Calculated properties

Q: What does PBE give for wurtzite beryllium oxide?
A: The calculated band gap is 7.64 eV.
In the lab, it shows a band gap of 10.6 eV (wurtzite).

Task: estimate the PET-MAD-S 1.6 (machine-learned potential) result for MgCdSe₂ (R-3m, No. 166).
Answer: formation energy -1.05 eV/atom

Q: What does PBEsol give for InGaN₂ (P3m1, No. 156) ((0001) biaxial strain, ε = +1.2%)?
A: The bulk modulus is 145 GPa.

Task: estimate the PBE result for Hf (Fm-3m).
Answer: volume 22.6 Å³/atom
As measured, Hf (P63/mmc) has a volume of 22.35 Å³/atom (diffraction).

Task: estimate the MACE-MPA-0 (machine-learned potential) result for Ta2WN3 (P-62m) (remark: without LO-TO splitting).
Answer: highest zone-center phonon frequency 490 cm-1

Q: What does PBE give for WNbCSi (P3m1, No. 156)?
A: The density of states within about 0.2 eV of the Fermi level is 0.685 states/eV per atom and the mean Fermi velocity is 2.857 10⁵ m/s.

Q: What does LDA give for boron nitride (P-6m2, No. 187)?
A: The calculated band gap is 4.20 eV.
Experiment gives it an optical gap of 6.04 eV (deep-UV cryogenic micro-photoluminescence of the exciton).

Q: What does PET-OMAD-S (machine-learned potential) give for Mg8Sn3Ge (Pm-3m)?
A: The bulk modulus is 40 GPa.